Calculated properties

r²SCANh gives Bi16Zr7TiO40 (Cm) a calculated band gap of 2.48 eV.
HSE06 gives As1 Cu3 S2 Se2 (C2, No. 5) a calculated band gap of 0.29 eV.
evGW0 predicts that Ag2 S4 Si1 Sr1 (I222, No. 23) has a calculated band gap of 2.07 eV. Measurements on Ag2 S4 Si1 Sr1 (tetragonal, I-42m) find a band gap of 2.08 eV.
HSE06 gives In2 Pd1 (Fm3̄m, No. 225) a calculated band gap of 0.00 eV.
r²SCAN gives rhombohedral BiAlO3 (R3c) a calculated band gap of 3.41 eV.
r²SCAN predicts that C3 Nb2 Y2 (C2/m, No. 12) has a calculated band gap of 0.00 eV.
HSE06 gives Cr1 Cu1 O4 (Cmcm, No. 63) a calculated band gap of 3.12 eV.
HSE06 gives Cd4 Cu8 Se8 Sn3 Ta1 Te8 (Imm2, No. 44) a calculated band gap of 0.28 eV.
HSE06 predicts that Fe1 O5 Sb1 Sr1 (C2/c, No. 15) has a calculated band gap of 3.98 eV.
r²SCANh gives Ag8 Hf3 O32 P8 Sn1 (P1̄, No. 2) a calculated band gap of 4.09 eV.
HSE06 gives Li6Zn3(BO3)4 (P-1) a calculated band gap of 5.61 eV.
HSE06 gives Ba3 Ca2 N6 Si2 (C2/c, No. 15) a calculated band gap of 2.63 eV.
r²SCAN predicts that Be15 S16 W1 (I4̄3m, No. 217) has a calculated band gap of 0.55 eV.
HSE06 predicts that NiTiF6 (R-3) has a calculated band gap of 4.99 eV.
QSGW predicts that Ga5As3Te3 (Pmm2) has a calculated band gap of 0.79 eV.
r²SCAN gives Ag2 Y1 Zn3 (P6/mmm, No. 191) a calculated band gap of 0.00 eV.
r²SCAN+rVV10 gives ordered CdTe₀.₂₅Se₀.₂₅S₀.₅ (I4̄, No. 82) a calculated band gap of 1.17 eV.
HSE06 predicts that Ba8 Nb7 O28 W1 (P1, No. 1) has a calculated band gap of 1.98 eV.
HSE06 gives Ca8 O40 Sn15 Ti1 (Cm, No. 8) a calculated band gap of 3.47 eV.
HSE06 predicts that Ag1 As2 In3 Te2 (P4̄m2, No. 115) has a calculated band gap of 0.42 eV.
DD-RSH-CAM with spin-orbit coupling predicts that Hg1 Se4 Sn1 Tl2 (I4̄2m, No. 121) has a calculated band gap of 0.99 eV. In the lab, it shows a band gap of 1.26 eV.
r²SCAN+rVV10 gives AgVP2Se6 (P1) a calculated band gap of 0.52 eV.
HSE06 gives Ag1 Ga1 Mg2 Te4 (Pmn2₁, No. 31) a calculated band gap of 2.18 eV.
r²SCAN gives Be2 Ga1 Ti2 (P4/mbm, No. 127) a calculated band gap of 0.00 eV.
PBEsol gives γ′-TiCo₃ a calculated band gap of 0.00 eV.
r²SCAN predicts that Sr3(BO3)As (P63/mmc) has a calculated band gap of 2.48 eV.
HSE06+D3 gives Br48 Ga1 Sb15 (Cm, No. 8) a calculated band gap of 3.35 eV.
HSE06 predicts that Bi1 Lu31 O64 (Cm, No. 8) has a calculated band gap of 5.10 eV.
DD-RSH-CAM with spin-orbit coupling predicts that ordered ZnSnSb₀.₅P₁.₅ (C2, No. 5) has a calculated band gap of 0.98 eV.
GW (G0W0 from r²SCAN) gives KTbPdO3 (C2/m) (remark: 4f levels left out) a calculated band gap of 2.55 eV.
HSE06 gives Br1 Tb1 Te1 (Pmmn, No. 59) (remark: 4f levels left out) a calculated band gap of 1.89 eV.
HSE06 gives orthorhombic Cu₂ZnGeS₄ a calculated band gap of 1.80 eV. Experimentally, it has a band gap of 2.14 eV (wurtz-stannite, indirect, E parallel to b, extrapolated to 0 K, polarised optical absorption).